Computed values

crystal & symmetry & system & experiment & functional & remark & result \\
\hline
ordered In₀.₅Ga₀.₅N & P3m1, no. 156 & - & - & PBEsol & - & bulk modulus 155 GPa \\
ordered Cs₀.₅Rb₀.₅Cl & P4/mmm, no. 123 & - & - & HSE06@PBE & - & calculated band gap 6.07 eV \\
NbMo & Pm-3m & - & - & PBEsol & - & electron-phonon coupling constant λ 0.280; electrons' mean free path at 300 K 15.95 nm \\
zinc-blende aluminum phosphide & - & -2% biaxial strain in the (001) plane & - & GFN1-xTB (tight binding) & - & energy relative to the unstrained cell 5.696 meV/atom; mean in-plane stress, positive in tension -2.196 GPa \\
hexagonal cadmium selenide & - & at 1.5 GPa & CdSe (P63mc) at ambient pressure: volume = 28.05 Å³/atom (diffraction) & AM05 & - & volume 27.6 Å³ per atom \\
InAl2P3 & I-4m2 & on the lattice of InAl2As3 & - & PBEsol & - & hole mass (harmonic mean over directions) 0.236 m_e \\
omega-phase titanium & - & +1% uniaxial strain along [1-100], other dimensions held & - & GFN1-xTB (tight binding) & - & energy relative to the unstrained cell 2.051 meV/atom; uniaxial stress, positive in tension 2.224 GPa \\
OsO2 & P42/mnm & at 2.5 GPa & OsO2 (P42/mnm) at ambient pressure: volume = 10.75 Å³/atom (diffraction) & PBEsol & - & volume 10.6 Å³ per atom \\
Si₄GeC₃ & P4̄3m, no. 215 & - & - & PBE & doubtful & density of states within about 0.4 eV of the Fermi level 0.113 states/eV per atom \\
A-lanthanum oxide & - & - & La2O3 (Ia-3): volume = 18.62 Å³/atom (diffraction) & PET-OMAD-S (machine-learned potential) & doubtful: it relaxed to a cell whose proportions differ from the given one's by over 8% & volume 15.8 Å³ per atom \\
zinc-blende cadmium telluride & F4̄3m, no. 216 & -1.2% biaxial strain in the (001) plane & unstrained CdTe (F-43m): electron mass = 0.11 m_e (density-of-states) & PBEsol & - & mean electron mass 0.06 electron masses \\
SrGaGeH & P3m1 & +1% biaxial strain in the (0001) plane & - & PBE & - & calculated smallest direct gap 0.299 eV \\
rock-salt calcium oxide & Fm3̄m, no. 225 & - & highest zone-centre phonon = 311 cm⁻¹ & PET-OMAD-S (machine-learned potential) & without LO-TO splitting & top optical phonon 269 cm⁻¹ \\
HfTaN₂ & P6̄m2, no. 187 & - & - & r2SCAN & - & lowest optical phonon at the zone centre (negative if imaginary) 112.0 cm⁻¹; resistivity from phonons at 300 K (in the basal plane) 41.45 μΩ cm; resistivity from phonons at 300 K (along c) 18.04 μΩ cm; electron-phonon coupling constant λ 0.546; electrons' mean free path at 300 K 5.276 nm \\
B4 zinc oxide & - & - & highest zone-centre phonon = 551.7 cm⁻¹ (single crystal, 10 K, inelastic neutron scattering) & WC & without LO-TO splitting & top optical phonon 547 cm⁻¹ \\
rhombohedral germanium selenide & R3m, no. 160 & - & GeSe (orthorhombic layered, Pnma): smallest direct gap = 1.21 eV (300 K, photoreflectance) & PBE0 & doubtful: the step to a band edge, which was taken from another method's bands, may not hold here & calculated smallest direct gap 1.053 eV \\
PbAs₂O₆ & P3̄1m, no. 162 & on the lattice of HgAs2O6 & - & PBEsol & - & mean distance to the nearest neighbour 1.902 Å; mean distance from the Pb site to its 6 nearest neighbours 2.414 Å \\
WMoC & I4̄m2, no. 119 & - & - & PBEsol & without LO-TO splitting & top optical phonon 764 cm⁻¹ \\
rock-salt lanthanum antimonide & Fm3̄m, no. 225 & -2% biaxial strain in the (001) plane & - & LDA & - & mean Fermi velocity 5.821 10⁵ m/s; energy relative to the unstrained cell 14.99 meV/atom; mean in-plane stress, positive in tension -3.822 GPa \\
NaN3 & R-3m & - & - & GW (G0W0@PBE) & - & calculated smallest direct gap 7.681 eV \\
thallium indium disulfide-II & R3̄m, no. 166 & - & TlInS2 (C2/c): band gap = 2.2 eV (indirect) & HSE06 & - & calculated band gap 1.10 eV \\
AlBAs₂ & R3m, no. 160 & - & - & PBEsol & - & elastic constant C13 44.23 GPa; elastic constant C33 227.9 GPa; elastic constant C44 50.93 GPa; Poisson's ratio (Hill average) 0.230; Vickers hardness (empirical estimate) 8.977 GPa; longitudinal speed of sound in a polycrystal 6.291 km/s \\
maldonite (Au₂Bi) & - & - & volume = 20.87 Å³/atom (diffraction) & PBEsol & - & volume 20.9 Å³ per atom \\
magnesium antimonide & P3̄m1, no. 164 & at 1 GPa & Mg3Sb2 (α, P-3m1) at ambient pressure: band gap = 0.82 eV (298 K) & r²SCAN+rVV10 & - & calculated band gap 0.45 eV \\